SmScSb (space group I4/mmm); PBE (remark: 4f levels left out); calculated VBM–CBM gap: 0.00 eV
BPO₄ (space group Cc); HSE06; volume: 10.9 Å³/atom; vs measured: BPO4 (P3121): volume 9.48 Å³/atom (diffraction)
TlPdCrF₆ (thallium palladium chromium fluoride) (space group Pmmm); r2SCAN+U; calculated density: 5.70 g/cm³; energy relative to the most stable decomposition products: 73 meV atom⁻¹
perovskite-type YRh₃B (space group Pm3̄m); r2SCAN; formation energy: -0.83 eV atom⁻¹
KCoFeS2 (space group C222); r2SCAN; volume: 18.8 Å³/atom
TlMnZrF₇ (thallium manganese zirconium fluoride) (space group Cmcm); r2SCAN+U+rVV10; calculated density: 5.37 g/cm³; energy relative to the most stable decomposition products: 0 meV atom⁻¹
AgAlO₂ (silver aluminum oxide) (space group I4̄2d); PBE; formation energy: -1.86 eV atom⁻¹
Ba₃ZrSe₅ (barium zirconium selenide) (space group P6₃/mcm); r2SCAN+rVV10; calculated density: 5.83 g/cm³; energy relative to the most stable decomposition products: 109 meV atom⁻¹; atomization energy per atom: 4.97 eV atom⁻¹; N(EF): 0.14 per eV per atom